First-principles data

Crystal, Space group, System, experiment, Theory, Remark, Computed bandgap energy [eV]
ordered Ga0.5In0.5P, #156, -, Ga0.5In0.5P (phase not stated): band gap = 1.86 eV (lattice-matched to GaAs; varies with ordering), HSE03, -, 1.3
Mg2SnHfO6, #146, -, -, DFT (LDA), -, 3.4
ordered TaSi0.5Ge0.5, #25, +1% uniaxial strain along [010], -, WC, -, 0.0
ordered Mg0.75Zn0.25O, #221, -, -, PBEsol0, -, 4.8
NaAuClI, Pmm2, -, -, HSE06@PBE, -, 1.8
D022 NbPd3, #139, +2.4% biaxial strain in the (100) plane, -, DFT-PBEsol, -, 0.0
ordered Ta0.75Nb0.25C, #65, +1% biaxial strain in the (001) plane, -, DFT-PBEsol, -, 0.0
MnZnSb2O7, #5, -, -, DFT (r2SCAN), -, 0.4
D03 triiron aluminide, -, at 2.5 GPa, "Fe3Al (Fm-3m) at ambient pressure: band gap = 0 eV (metallic, no gap)", DFT-PBEsol, -, 0.0
ordered Sn0.5Ge0.5S, #31, -, -, HSE06@PBE, -, 1.2
rhombohedral Ni3Se2, R32, -1.5% biaxial strain in the (0001) plane, -, revPBE, -, 0.0
SrLi4CTe, R3m, at 9 GPa, -, r2SCANh, -, 0.7
BiSbSe3, -, "two-dimensional crystal, +2% uniaxial strain along a shortest lattice vector", -, DFT-PBEsol, -, 0.5
WMoO6, Pm, -, -, PBE0@PBE, -, 3.7
SnSe (tin selenide), #129, -, "SnSe (α, Pnma): band gap = 0.86 eV", rSCAN, doubtful: the gap is so narrow that the bands may be crossed or inverted, 0.1
ordered Ba0.5Ca0.5ZrO3, #38, on the lattice of BaSrZr2O6, -, DFT (LDA), -, 3.3
ordered AlSe0.5S0.5, #187, on the lattice of Ga2SeS, -, DFT (r2SCAN), -, 1.3
SnSSe, #5, -, "SnSSe (alloy, P-3m1): band gap = 1.59 eV (nanostructure, diffuse reflectance)", HSEsol, -, 1.2
Li4YTaO6, #5, +0.8% uniaxial strain along [100], -, PBE0@PBE, -, 6.6
Hf3Si3N8, #6, -, -, PW91, -, 2.2
ordered ZnS0.5Se0.5, #115, -, -, AM05, -, 1.8
InGaAlP3, Cm, +0.75% biaxial strain in the (100) plane, -, DFT-PBEsol, -, 1.3
WZrSe4, #187, on the lattice of WMoSe4, -, PBE+D3(BJ), -, 0.0
Sn3SSe5, #146, +0.75% biaxial strain in the (0001) plane, "unstrained Sn3SSe5 (alloy, P-3m1): optical gap = 1.41 eV (300 K, piezoreflectance)", HSE06@PBE, -, 1.0